Computed values

In the lab, InN (P63mc) shows a Debye temperature of 660 K (wurtzite, calorimetric, calorimetry). When wurtzite InN is calculated with revPBE, the sound velocity, longitudinal is 5.32 km/s, the transverse sound velocity is 2.84 km/s and the θD is 372 K. In experiments on Y3Ga5O12 (Ia-3d), the Debye temperature is 585 K (garnet, from elastic constants). We ran revPBE on Y3Ga5O12 garnet and found that its sound velocity, longitudinal is 6.70 km/s, its transverse sound velocity is 3.74 km/s and its θD is 539 K. When Ni2NbSn (Fm-3m) is measured, the Debye temperature is 208 K (calorimetric, low-temperature specific heat). When Heusler Ni2NbSn is calculated with vdW-DF3-opt2, the sound velocity, longitudinal is 4.98 km/s, the transverse sound velocity is 2.01 km/s and the θD is 265 K. Experiment gives LuPtBi (F-43m) a Debye temperature of 190 K (cubic half-Heusler, calorimetric, specific heat). When half-Heusler LuPtBi [F-43m] is calculated with revPBE, the sound velocity, longitudinal is 3.32 km/s, the transverse sound velocity is 1.76 km/s and the θD is 199 K. Experiment gives CuInSe2 (I-42d) a longitudinal speed of sound of 3.77 km/s (diamond-like, literature experiment), a transverse speed of sound of 2.1 km/s (diamond-like, literature experiment) and a Debye temperature of 243.7 K (polycrystal, from elastic constants, pulse-echo overlap sound velocities). When alpha-CuInSe2 is calculated with SCAN, the sound velocity, longitudinal is 4.04 km/s, the transverse sound velocity is 2.04 km/s and the θD is 232 K. In experiments on RbCl (Fm-3m), the longitudinal speed of sound is 3.056 km/s (rock salt, 295 K, Hill average from single-crystal stiffnesses, ultrasonic pulse), the transverse speed of sound is 1.65 km/s (rock salt, 300 K, Hill average of single-crystal elastic constants, resonance) and the Debye temperature is 165 K. When B1 RbCl is calculated with vdW-DF2, the sound velocity, longitudinal is 3.26 km/s, the transverse sound velocity is 1.78 km/s and the θD is 168 K. Experimentally, Sr2RuO4 (I4/mmm) has a Debye temperature of 465 K (300 K, from elastic constants by resonant ultrasound spectroscopy). When layered perovskite Sr2RuO4 [I4/mmm, no. 139] is calculated with PBEsol, the sound velocity, longitudinal is 6.32 km/s, the transverse sound velocity is 3.34 km/s and the θD is 468 K. Experimentally, PtHg2 (P4/mmm) has a Debye temperature of 167 K (tetragonal, from recoil-free fraction, two-phase HgPt + Hg2Pt sample, 199Hg Mössbauer spectroscopy). We ran r2SCAN+D4 on PtHg2 [P4/mmm, no. 123] and found that its sound velocity, longitudinal is 3.12 km/s, its transverse sound velocity is 1.42 km/s and its θD is 166 K.